First-principles data

Task: estimate the MS2 result for rock salt ScN (Fm-3m).
Answer: average volume per atom 11.4 A^3/atom
In the lab, it shows a volume of 11.39 Å³/atom (diffraction).

Q: What does LDA give for ReMoTe4 (P-6m2)?
A: The N(E) within ~0.2 eV of EF is 0.662 states/eV per atom.

Q: What does GGA-PBE give for TaSi (Cmmm)?
A: The E_f is -0.23 eV/atom.

Q: What does r²SCAN give for NiCoRu (I4mm) (remark: doubtful)?
A: The magnetic moment is 0.87 μ_B/atom.

Task: estimate the GGA-PBEsol result for Sn2Si3CGe4 (R3m).
Answer: average volume per atom 21.5 A^3/atom

Q: What does SCAN give for AlIn3N2As2 (Cmm2) (same cell size and shape as In3AlN2P2)?
A: The N(E) within ~0.2 eV of EF is 0.105 states/eV per atom.

Q: What does GGA-PBEsol give for ordered Mg0.5Zn0.5Se (R3m)?
A: The lowest Γ-point phonon frequency excluding acoustic modes (imaginary reported as negative) is 50.71 cm^-1.

Q: What does GGA-PBE give for Fe4Mn17Er2 (I4/mmm)?
A: The average volume per atom is 13.1 A^3/atom.

Task: estimate the GGA-PBE result for ZnCd2BeSe4 (Pm).
Answer: computed smallest direct gap 0.919 eV

Q: What does GGA-PBEsol give for InCuS2 (C2/m) (remark: doubtful: it includes the strain energy of another functional's geometry)?
A: The E_f is -0.37 eV/atom.
As measured, InCuS2 (I-42d) has a formation enthalpy of -222 kJ/mol (give or take 0.034, from 902 to 1,110 K, by Knudsen-cell mass spectrometry).

Q: What does GGA-PBEsol give for MgZn5S4Te2 (P3m1) (+4.5% biaxial strain in the (0001) plane, other dimensions held)?
A: The strain energy is 34.66 meV atom⁻¹ and the average in-plane normal stress (+ tensile, − compressive) is 5.077 GPa.

Task: estimate the PBE+D3 result for InTe (Fm-3m) (at 1 GPa) (remark: without LO-TO splitting).
Answer: highest Γ-point phonon frequency 85 cm^-1

Q: What does HSE06@PBE give for Ba2SI2 (Ibam) (-1.5% uniaxial strain along [010])?
A: The computed smallest direct gap is 3.761 eV.

Q: What does GGA-PBEsol give for Pd (under 2.5 GPa)?
A: The average volume per atom is 14.3 A^3/atom.
As measured, Pd (Fm-3m) at ambient pressure has a volume of 14.75 Å³/atom (diffraction).

Task: estimate the r²SCAN result for Se (P3121) (remark: doubtful: it relaxed to a cell whose proportions differ from the given one's by over 8%).
Answer: average volume per atom 29.0 A^3/atom
In experiments on it, the volume is 27.26 Å³/atom (diffraction).

Q: What does GGA-PBE give for thiospinel CuTi2S4 (Fd-3m) (+2% biaxial strain in the (001) plane, other dimensions held)?
A: The strain energy is 8.653 meV atom⁻¹ and the average in-plane normal stress (+ tensile, − compressive) is 3.804 GPa.